Calculated properties

- Rh6Ti9Ta (No. 65), short dopant–dopant distance: HSE06 hybrid DFT density of states within about 0.4 eV of the Fermi level 0.584 states/eV per atom
- Ni2Pt (No. 12), Cu incorporated on the Ni sublattice (next to 8 Ni and 4 Pt), on 1 of 24 sublattice sites: r2SCAN meta-GGA density of states within about 0.4 eV of the Fermi level 1.035 states/eV per atom, spin polarisation near the Fermi level -67.38 %, net spin moment of the cell 23.94 μB, largest spin moment on one atom 0.926 μB
- Sr2Pd4PSb3 (P-4m2), S substituting for P, 1 in 4: v2-sregTM density of states within about 0.4 eV of the Fermi level 0.480 states/eV per atom
- CrNbN (No. 129): HSE12s density of states within about 0.4 eV of the Fermi level 0.295 states/eV per atom
- Ag4Zn (C2/m): HSE06 hybrid DFT density of states within about 0.4 eV of the Fermi level 0.231 states/eV per atom
- ZnPdIr2Sc4 (No. 166), Ag incorporated on the Zn sublattice, on 1 of 4 sublattice sites: r2SCAN meta-GGA density of states within about 0.4 eV of the Fermi level 0.505 states/eV per atom
- MnRu2Sb (Fm-3m), Co substituting for Mn, 1 in 8: revTPSS density of states within about 0.4 eV of the Fermi level 0.588 states/eV per atom, spin polarisation near the Fermi level 78.84 %, net spin moment of the cell 30.1 μB, largest spin moment on one atom 3.484 μB
- AuBe12 (No. 139), neutral N in an interstitial position, 52-atom simulation cell: r2SCAN meta-GGA density of states within about 0.4 eV of the Fermi level 0.189 states/eV per atom
- RuTa11 (No. 12): r2SCAN meta-GGA density of states within about 0.4 eV of the Fermi level 1.007 states/eV per atom
- Ba2CoMoO6 (Fm-3m): MS1 density of states within about 0.4 eV of the Fermi level 0.191 states/eV per atom, spin polarisation near the Fermi level 93.85 %, largest spin moment on one atom 1.080 μB [measured: ordered moment 2 μB (for Co, 4 K, neutron diffraction)]
- InZr2C (No. 166): r2SCAN meta-GGA density of states within about 0.4 eV of the Fermi level 0.315 states/eV per atom
- AgAu2Pd4 (No. 1): MGGAC density of states within about 0.4 eV of the Fermi level 0.927 states/eV per atom
- hexagonal close-packed ruthenium, substitutional Fe atom, on 1 of 36 sublattice sites: HSE06 hybrid DFT density of states within about 0.4 eV of the Fermi level 0.597 states/eV per atom, spin polarisation near the Fermi level -0.10 %, net spin moment of the cell 2.024 μB, largest spin moment on one atom 3.441 μB
- SnAuPd2 (No. 123): GGA-PBEsol density of states within about 0.4 eV of the Fermi level 0.494 states/eV per atom
- Pd3Ta (No. 11): DFT-LDA density of states within about 0.4 eV of the Fermi level 0.448 states/eV per atom
- HfSb (No. 198): r2SCAN+SOC density of states within about 0.4 eV of the Fermi level 0.378 states/eV per atom
- Mn5B3 (No. 69), neutral B vacancy (9-fold site), 32-atom simulation cell: r2SCAN+rVV10 density of states within about 0.4 eV of the Fermi level 0.501 states/eV per atom, spin polarisation near the Fermi level 21.61 %, net spin moment of the cell 35.65 μB, largest spin moment on one atom 2.463 μB
- Bi2GaZr6 (No. 189): HSE06 hybrid DFT density of states within about 0.4 eV of the Fermi level 0.317 states/eV per atom
- CuCo2Ru (No. 123): BEEF-vdW density of states within about 0.4 eV of the Fermi level 1.087 states/eV per atom, spin polarisation near the Fermi level -35.39 %, largest spin moment on one atom 1.694 μB
- SrMo15 (R-3m), far pair: OFR2 density of states within about 0.4 eV of the Fermi level 0.659 states/eV per atom
- In3Ti (No. 139), neutral C in an interstitial position, 36-atom simulation cell: HSE06 hybrid DFT density of states within about 0.4 eV of the Fermi level 0.337 states/eV per atom
- full-Heusler SnCo2Mn, Nb incorporated on the Sn sublattice, on 1 of 8 sublattice sites: DFT-LDA density of states within about 0.4 eV of the Fermi level 0.523 states/eV per atom, spin polarisation near the Fermi level 27.88 %, net spin moment of the cell 40.97 μB, largest spin moment on one atom 3.218 μB
- Ni4Co5Rh (No. 1), Cu incorporated on the Ni sublattice (site 2 of 4), on 1 of 12 sublattice sites: GGA-PBEsol density of states within about 0.4 eV of the Fermi level 1.215 states/eV per atom, spin polarisation near the Fermi level -50.66 %, net spin moment of the cell 33.99 μB, largest spin moment on one atom 1.741 μB
- WRuNi2 (P4/mmm), Pt substituting for Ru, 1 in 8: N12 density of states within about 0.4 eV of the Fermi level 0.784 states/eV per atom
- Zn5Ag5Ca2 (No. 47), neutral Ca-on-Ag antisite defect (next to 5 Ag, 3 Ca and 4 Zn), 24-atom simulation cell: GGA-PBEsol density of states within about 0.4 eV of the Fermi level 0.425 states/eV per atom
- ZnGeH6 (No. 148), Sb incorporated on the Zn sublattice, on 1 of 4 sublattice sites: r2SCAN meta-GGA density of states within about 0.4 eV of the Fermi level 0.110 states/eV per atom
- Ni2Pd3Fe3Mn2 (No. 99): AM05 (remark: not the ground state) density of states within about 0.4 eV of the Fermi level 0.920 states/eV per atom, spin polarisation near the Fermi level -48.74 %, largest spin moment on one atom 3.607 μB
- NiAg2Ba2O2Se2 (No. 139), Sb incorporated on the Se sublattice, on 1 of 8 sublattice sites: r2SCAN meta-GGA (remark: doubtful) density of states within about 0.4 eV of the Fermi level 0.254 states/eV per atom, spin polarisation near the Fermi level -33.42 %
- AuBa2N2 (No. 2), neutral Ba vacancy, 30-atom simulation cell: r2SCAN+D3(BJ)-ATM density of states within about 0.4 eV of the Fermi level 0.534 states/eV per atom
- Hf2Ta2SSe7 (P3m1), neutral Se vacancy (site 4 of 7), 36-atom cell: rVV10 (remark: doubtful: the cell's symmetry or starting geometry may have kept it from a lower structure) density of states within about 0.4 eV of the Fermi level 0.523 states/eV per atom
- Rh7PdMo (No. 44): r2SCAN meta-GGA density of states within about 0.4 eV of the Fermi level 0.952 states/eV per atom, energy of mixing from MoPd8 and MoRh8 in the I4/mmm structure 14.71 meV/atom
- ordered Hf0.5Ti1.5Al (No. 164), Nb incorporated on the Hf sublattice, on 1 of 6 sublattice sites: GGA-PBEsol density of states within about 0.4 eV of the Fermi level 0.977 states/eV per atom